First-principles data

## Ta3Sb(100) surface [Pm-3n]
r2SCAN+rVV10 results
surface energy: 2.72 J/m2

## FeOCl-type TiNBr
r2SCAN+D4 results
volume: 18.4 Å³/atom
measured: volume = 18.26 Å³/atom (diffraction)

## Ba3Sb2O3 [P63mc]
an optimally tuned hybrid (PBE-based, with a spin-orbit correction) results
calculated excess of the least direct gap over the band gap, by the optimally tuned hybrid: 0.15 eV

## Tl2Pb3Cl12 [P-3]
r2SCAN+rVV10 results
formation energy: -1.16 eV/atom

## BiHg2O(BO3) [Cm]
hybrid DFT (HSE06) results
calculated band gap: 2.60 eV

## RuPtAl2 [P4/mmm]
DFT (r2SCAN) results
magnetic moment: 0.00 μB/atom

## K2ZrTeO6 [R3]
DFT (r2SCAN) results
magnetic moment: 0.00 μB/atom

## 1.5-µm-thick AlAs layer doped at 5 × 10¹⁵ cm⁻³
DFT (PBEsol) results
energy above the binaries: 0.0 meV per atom

## Lu5Pt2Sn [I4/mcm], H_i
DFT (r2SCAN) results
binding energy of one added H atom: 1.16 eV
volume that one added H atom takes up: 0.0 Å³
change of the cell's net moment with one H atom added: 0.00 μB

## Tl3SeBr [Cmcm]
r2SCAN+rVV10 results
formation energy: -0.54 eV/atom

## BaInSiH [R3m]
hybrid DFT (HSE06) results
calculated band gap: 0.00 eV

## ZrSnS3 [Pnma]
r2SCAN+rVV10 results
formation energy: -1.30 eV/atom